Calculated properties

crystal  symmetry  expt.  theory  remark  result
orthorhombic Cu2SiSe2S  Cmc21  -  B3LYP  -  theoretical energy band gap 1.98 eV
rhombohedral Pd3Ge4  R-3m  -  DFT (PBEsol)  -  shear modulus 30 GPa; elastic modulus (E) 82 GPa
(331) double perovskite Ba2ZnMoO6 surface  -  -  r2SCAN+rVV10  may be polar  surface energy σ 1.27 J m⁻²
tetragonal Mg2Cd3Se5  I-4m2  -  r2SCAN meta-GGA  -  magnetic moment per atom 0.00 Bohr magnetons per atom
orthorhombic RbZnI3  Cmc21  -  r2SCAN+rVV10  -  average volume per atom 40.8 Å³ per atom
cubic MnFeCoAl  F-43m  -  r2SCAN meta-GGA  -  average volume per atom 11.9 Å³ per atom
tetragonal BaMnAsF  P4/nmm  ordered moment 3.65 μB (tetragonal ZrCuSiAs-type, for Mn, 4 K, neutron powder diffraction)  r2SCAN meta-GGA  -  max. atomic moment 4.02 μ_B; saturation magnetization 0.00 T; energy gain of the FM state over the most stable alternative spin configuration -422 meV per magnetic atom
orthorhombic YCoSi2  Cmcm  -  r2SCAN meta-GGA  -  density 5.26 g/cm³; energy relative to competing phases -6 meV atom⁻¹; cohesive energy E_c 5.29 eV atom⁻¹; density of states at the Fermi energy 0.44 per eV per atom
(42-1) monoclinic Mn5Ga6 surface  C2/m  -  r2SCAN meta-GGA  -  surface energy σ 1.22 J m⁻²
rhombohedral Ba6PtCu  R-3  -  r2SCAN meta-GGA  -  average volume per atom 51.6 Å³ per atom
rhombohedral Mg4CdSe5  R3m  -  r2SCAN meta-GGA  -  ΔE_f -1.32 eV atom⁻¹
CsSnSe3  P-1  -  HSE06 hybrid DFT  -  theoretical E_g^dir 2.14 eV
monoclinic LaMnN3  C2/m  -  HSE06 hybrid DFT  -  theoretical energy band gap 1.94 eV
monoclinic La2MgPdO6  P21/c  -  Boltzmann equation in r2SCAN  -  relative coherence contribution to the lattice thermal conductivity at 300 K (BTE, r2SCAN) 8.16 %; max-to-min anisotropy ratio of the phonon thermal conductivity at 300 K from r²SCAN BTE calculations 1.23; smallest principal value of the lattice thermal conductivity tensor at 300 K from the Boltzmann transport equation with r²SCAN 4.14 W/m-K; mean fractional phonon linewidth ⟨Γ/ω⟩ at T = 300 K from r²SCAN 2.2 %; average lattice thermal conductivity at 300 K from the Boltzmann transport equation with r2SCAN 4.66 W/m-K
tetragonal MnGa2Se4  I-4  -  r2SCAN+rVV10  without scattering by spins  a-axis lattice thermal conductivity at 300 K (r2SCAN, phonon BTE) 5.35 W/m-K; phonon thermal conductivity along b at 300 K from r²SCAN Boltzmann transport calculations 5.35 W/m-K; κ_L along c at 300 K (r2SCAN-BTE) 7.59 W/m-K; r2SCAN-BTE orientationally averaged lattice thermal conductivity at 300 K in the isotopically pure limit 6.21 W/m-K; lattice contribution to the thermal conductivity at 300 K, maximized over direction (Boltzmann equation, r2SCAN functional) 7.59 W/m-K
triclinic CrAsS3  P-1  -  Boltzmann equation in r2SCAN+rVV10  without scattering by spins  max-to-min anisotropy ratio of the phonon thermal conductivity at 300 K from r²SCAN BTE calculations 5.58; lattice thermal conductivity along the least conductive direction at 300 K (dispersion-corrected r2SCAN) 1.38 W/m-K; average lattice thermal conductivity at 300 K from the Boltzmann transport equation with r2SCAN 5.38 W/m-K